Compound; Space group; System; Method; Remark; Result; experimental value
GeMe3(NiPr2), 120 °C; -; -; our DFT code (PBE-D3); -; "transition-state energy on oxide -0.02 eV; ΔE of reaction on oxide -0.73 eV"; -
CsThAu4(0001); P6/mmm, hexagonal; another termination; r2SCAN; -; specific surface energy 0.41 J/m^2; -
RhBe; Pm-3m; (110) surface; r2SCAN; -; E_vac − EF 4.89 eV; -
LiZnAlF6; P2, monoclinic; -; HSE06; -; calculated band gap Eg 7.96 eV; -
HfCoSn; P-62m, hexagonal; -; r2SCAN; -; net magnetization 0.00 μB per atom; -
body-centered tetragonal ZnO; -; -; r²SCAN, with faces that a learned potential relaxed and DFT didn't; -; formation energy of a 5 nm nanoparticle from MLIP-relaxed slabs (no DFT relaxation) -1.488 eV atom⁻¹; -
RbYZnTe3; R3m; -; HSE06; -; calculated lowest direct bandgap 1.97 eV; -
leiteite ZnAs2O4; -; -; r²SCAN+D4; -; mean atomic volume 14.2 A^3/atom; volume = 14.33 Å³/atom (diffraction)
Sc2In2Zr3N4; R-3m, rhombohedral; spin-unpolarized; r2SCAN; -; E_form -1.54 eV atom⁻¹; -
HfO2: the (−111) surface of monoclinic HfO2 with 1 N and 3 H added, and 2 O removed, structure 6de324; -; -; r2SCAN; -; E_rel (start = 0) -1.96 eV; -
KLuSnO4; Pnma, orthorhombic; -; HSE06; -; calculated lowest direct bandgap 3.67 eV; -
Si–Si dimer with HCC– on the left atom and –OCH3 on the right under −1% applied strain; -; -; VASP (PBE, initial state); -; "O(1s) core-electron binding energy shift -0.08 eV; Si 2p CLS (left atom) 0.20 eV"; -
GaAs with a GaP content of 5% and beryllium doping of 10^17.9 cm⁻³, for a growth temperature of 1000 °C and an anion share of 0.7; -; -; VASP (PBEsol with hybrid band edges); -; "log₁₀ of the valence-band hole concentration in cm⁻³ 17.83; acceptor depth 0.0211 eV; supersaturation (μ − μ_sat) -1.29 eV"; -
SrAl2SiC3; P42/mmc; -; r2SCAN; -; E_form -0.14 eV atom⁻¹; -
BaIr2P2(001); I4/mmm, tetragonal; -; r2SCAN; -; E_vac − EF 1.64 eV; -
Ruddlesden–Popper Sr3Ti2O7; I4/mmm, tetragonal; -; r2SCAN; -; E_form -3.40 eV atom⁻¹; -
BaPb(OH)4; P2, monoclinic; -; r²SCAN+rVV10; -; net magnetization 0.00 μB per atom; -
fcc Rh; -; -; PBE; -; net magnetization 0.00 μB per atom; -
K2SiS3; C2/m, monoclinic; -; r2SCAN; -; "crystallographic density Dx 2.05 g/cm³; energy above the convex hull of competing phases -30 meV atom⁻¹; cohesive energy Ec 3.84 eV atom⁻¹"; -
GaP grown at 1000 °C (anion share 0.75) with Mg at a doping level of 10^17.35 cm⁻³; -; -; our DFT code (r²SCAN); -; "log₁₀ of the valence-band hole concentration in cm⁻³ 17.31; acceptor depth 0.0392 eV; supersaturation (μ − μ_sat) -0.843 eV"; -
GaAs grown at 670 °C (anion share 0.1) with Be at a doping level of 10^16.91 cm⁻³; -; -; VASP (PBEsol with hybrid band edges); an upper limit; log10 of the compensating charge density in e/cm³ 12; -
Te5O12F6(0001); P-3, trigonal; -; HSE06, with the vacuum from r²SCAN+rVV10; -; "HSE06 ionization potential 10.80 eV; EA (HSE06) 7.37 eV"; -
LaZrPtH; P4/nmm, tetragonal; -; r2SCAN; -; mean atomic volume 20.1 A^3/atom; -
YSbSe(110); I4/mmm, tetragonal; another termination; r²SCAN+rVV10; -; specific surface energy 0.76 J/m^2; -
Li7Al3O8; P-1, triclinic; -; r2SCAN; -; E_form -2.62 eV atom⁻¹; -
Nb4N5; I4/m, tetragonal; -; r2SCAN; -; "Wulff-averaged surface energy 1.41 J/m^2; proportion of the equilibrium particle surface occupied by the dominant facet type 61 %; flatness of the equilibrium crystal shape 1.04; elongation of the equilibrium crystal shape 1; Wulff shape sphericity Ψ 0.83; formation energy E_f of 5 nm NPs -1.089 eV atom⁻¹"; -
2 nm of TiN with Σ5(210) boundaries lined with Ca and S; -; -; our DFT code (PBE) with saddles; -; "log10 of the time-to-failure (TTF) in h 0.92; dissolution energy of Cu 0.741 eV; Em(Cu) 0.812 eV; grain boundary energy 0.436 J/m^2"; -
LaMgSn(112); Pnma, orthorhombic; -; r2SCAN; -; E_vac − EF 3.42 eV; -
TaO(PO4); P4/n; -; HSE06; -; calculated lowest direct bandgap 5.99 eV; -
orthorhombic TiNiSi; Pnma, orthorhombic; -; r2SCAN; -; "crystallographic density Dx 5.75 g/cm³; energy above the convex hull of competing phases -81 meV atom⁻¹; cohesive energy Ec 5.54 eV atom⁻¹; density of states at the Fermi level 0.12 per eV per atom"; -
Cs2CaBr4; I4/mmm; -; r²SCAN+rVV10; -; net magnetization 0.00 μB per atom; -
LiNb2Se4(100); Pnnm, orthorhombic; -; r2SCAN; -; E_vac − EF 3.51 eV; -